Computed values

crystal  symmetry  system  observed  method  remark  result
hexagonal WS2 (tungsten disulfide)  P63/mmc  -0.8% biaxial strain in the (0001) plane  unstrained WS2 (P63/mmc): volume = 17.68 Å³/atom (diffraction)  PBE+D3(BJ)  -  atomic volume 17.2 Å3/atom
trigonal Al2ScN3  P3m1  +4.5% uniaxial strain along [1-100], other dimensions held  -  DFT-PBEsol  -  effective mass of electrons 0.84 m₀
Sn2SSe  -  2D sheet, +2.4% uniaxial strain along a shortest lattice vector, other dimensions held  -  rev-vdW-DF2  -  calculated VBM–CBM gap 0.95 eV
orthorhombic TiSiO4 (titanium orthosilicate)  Cmmm  -  -  r2SCAN+D3(BJ)  -  enthalpy of formation -3.08 eV per atom
hexagonal Ge2Bi2Te5  -  -  a = 4.3, c = 17.366 Å (trigonal, 293 K), density = 7.244 g/cm³ (trigonal, from X-ray cell)  r2SCAN+rVV10  -  a-axis lattice constant 4.305 Å; cell parameter along the c axis 17.48 Å; mass density 7.108 g/cm3; average nearest-neighbor distance 3.013 Å; shortest bond length from Ge to its first coordination sphere 2.984 Å; d_max from Ge to its first coordination shell 3.003 Å
cubic Co2CrSi  Fm-3m  -  -  DFT-PBE  without LO-TO splitting  top zone-centre optical mode 306 1/cm
rhombohedral C2GeSi  R3m  -  -  DFT-r2SCAN  doubtful: it includes the strain energy of another functional's geometry  enthalpy of formation 0.00 eV per atom
hexagonal CrMoN2  P63/mmc  +3.6% biaxial strain in the (0001) plane  -  DFT-r2SCAN  -  atomic volume 9.5 Å3/atom